First-principles data

Ag3FeF7 (Cmmm)
functional: r2SCAN+U
fractional change in magnetic moment per fractional change in volume: -0.09
bulk modulus B: 66.8 GPa

Mn3FeAsP3 (Pm)
functional: r²SCAN
fractional change in magnetic moment per fractional change in volume: 2.07
bulk modulus B: 91.3 GPa

V8Ga (I4/mmm)
functional: r²SCAN
fractional change in magnetic moment per fractional change in volume: 10.0
bulk modulus B: 150 GPa

FeNi5Zn2 (I4/mmm)
functional: r²SCAN
fractional change in magnetic moment per fractional change in volume: 0.57
bulk modulus B: 185 GPa

CrSnSe3 (R-3)
functional: r²SCAN
fractional change in magnetic moment per fractional change in volume: 0.70
bulk modulus B: 63.7 GPa

vanadium(IV) oxide(M)
functional: r2SCAN+U
fractional change in magnetic moment per fractional change in volume: 0.70
bulk modulus B: 208 GPa
observed: bulk modulus = 194 GPa (monoclinic M1, single crystal, 300 K, single-crystal XRD equation of state)

Y2ZrIn (P4/mmm)
functional: r²SCAN
fractional change in magnetic moment per fractional change in volume: 2.28
bulk modulus B: 60.7 GPa

Ti4MnRu5 (P4/mmm)
functional: r²SCAN
fractional change in magnetic moment per fractional change in volume: 0.73
bulk modulus B: 215 GPa

Sc12In3Ga (P4/mmm)
functional: r²SCAN
fractional change in magnetic moment per fractional change in volume: 0.17
bulk modulus B: 66.0 GPa

NbCoNiAl (F-43m)
functional: r²SCAN
fractional change in magnetic moment per fractional change in volume: 0.99
bulk modulus B: 189 GPa

Sc3Au4 (I4/mmm)
functional: r²SCAN
fractional change in magnetic moment per fractional change in volume: -0.43
bulk modulus B: 108 GPa

Nb2Cu3Zn (P6_3/mmc)
functional: r²SCAN
fractional change in magnetic moment per fractional change in volume: 0.71
bulk modulus B: 172 GPa